Calculated properties

We ran HSEsol on neutral interstitial O in GaIrO4 (No. 109) (supercell of 24 atoms) (remark: doubtful: the average over energy may be far from the value at the Fermi level itself, and can even change the other way) and found that its average DOS within approximately ±0.4 eV of the Fermi level is 0.234 states/eV per atom.
When I at the Te position in TlKTe2 (No. 140) (1-in-16 replacement) is calculated with r2SCAN, the lattice constant a is 8.728 angstrom, the c is 7.521 angstrom, the average bond length at the dopant site (2 nearest neighbors) is 3.233 angstrom and the volumetric strain based on volume per atom is 0.007 %.
We ran PBEsol on Zr5C4N (No. 71) (remark: without LO-TO splitting) and found that its highest optical phonon frequency at Γ is 615 cm⁻¹.
We ran PBEsol on the (111) face of Ni3Rh (No. 221) (thickness t = 4.1 Å) and found that its surface energy γ is 2.18 J/m2.
When ordered HfZr1.5Ti0.5In (No. 69) is calculated with vdW-DF-cx, the computed band-gap energy is 0.00 eV.
When NiPt4Fe4 (No. 139) is calculated with r2SCAN, the elastic modulus C44 is 42.89 GPa and the largest atomic spin magnetic moment is 3.241 μ_B.
When In at the Ir position in Al4Ni2IrRu (No. 166) (1-in-4 replacement) is calculated with PBEsol, the energy of substitution is 3.37 eV.
When Zn2HgSe3 (No. 9) is calculated with OFR2, the directionally averaged hole effective mass (harmonic mean) is 0.139 m_0.
When the (010) face of Al2GaRu3 (No. 65) (thickness t = 19.0 Å) is calculated with HSE06, the vacuum work function is 4.90 eV.
When the (110) face of Al2RhRu (No. 225) (thickness t = 8.4 Å) is calculated with HSEsol, the average DOS within approximately ±0.2 eV of the Fermi level is 0.293 states/eV per atom.
When a neutral N vacancy in Zr6NO (P-31c) (32-atom cell, from the pure elements) is calculated with HSE06 (remark: doubtful: it includes the strain energy of another functional's geometry), the formation energy is 4.02 eV.
We ran PBEsol on neutral interstitial N in RuBa3N3 (No. 176) (supercell of 28 atoms) and found that its average DOS within approximately ±0.4 eV of the Fermi level is 0.640 states/eV per atom.
We ran r2SCAN on a neutral P vacancy (site 1 of 4) in Ga3Al3P4As2 (P3m1) (48-atom cell) (remark: doubtful: the moment doesn't fit the electron count, so bands are partly filled on this k-mesh) and found that its total spin moment per cell is 0.556 μ_B and its largest atomic spin magnetic moment is 0.046 μ_B.
When VTa8 (No. 139) is calculated with PBEsol (remark: without LO-TO splitting), the highest optical phonon frequency at Γ is 206 cm⁻¹.
When AlB2-type titanium diboride (No. 191) is calculated with SCAN, the average DOS within approximately ±0.4 eV of the Fermi level is 0.138 states/eV per atom.
We ran revTPSS on P at the Se position (site 1 of 5) in ordered W0.75Mo0.25S0.75Se1.25 (No. 156) (1-in-15 replacement) (remark: doubtful) and found that its total spin moment per cell is 0.213 μ_B and its largest atomic spin magnetic moment is 0.038 μ_B.
When the (001) surface of Na2HgF4 (C2/m) (15.3 Å film) is calculated with vdW-DF3-opt2 (remark: doubtful: it includes the strain energy of another functional's geometry), the surface energy γ is 0.33 J/m2.
When the (110) face of Pd3CoFe2 (No. 123) (thickness t = 5.6 Å) is calculated with PET-OMat-S (machine-learned potential), the surface energy γ is 1.84 J/m2.
We ran r2SCAN+rVV10 on the (001) face of lithium peroxide (No. 62) (thickness t = 12.3 Å) and found that its computed band-gap energy is 2.09 eV. Experimentally, bulk LiO (P63/mmc) has an optical gap of 3.0 eV (powder, 295 K, UV/Vis diffuse reflectance).
We ran r2SCAN on ScIn2N3 (P-3m1) and found that its mean atomic volume is 12.2 A^3/atom.
When the (0001) surface of rhombohedral Ni3Se2 (R32) (14.2 Å film) is calculated with v2-sregTM, the vacuum work function is 5.27 eV.
We ran r2SCAN on Hf at the Ta position (next to 4 Ir and 4 Mo) in IrMo3Ta4 (No. 47) (Hf doping level: 12.5%) (remark: doubtful: the average over energy may be far from the value at the Fermi level itself, and can even change the other way) and found that its average DOS within approximately ±0.4 eV of the Fermi level is 0.548 states/eV per atom.
We ran PBEsol on Cd6Sn2S4TeSe3 (Fmm2) and found that its formation energy from the elements is -0.45 eV atom⁻¹.
We ran r2SCAN on the (110) surface of Sn2SSe2Te (Imm2) (16.3 Å film) and found that its vacuum work function is 4.86 eV.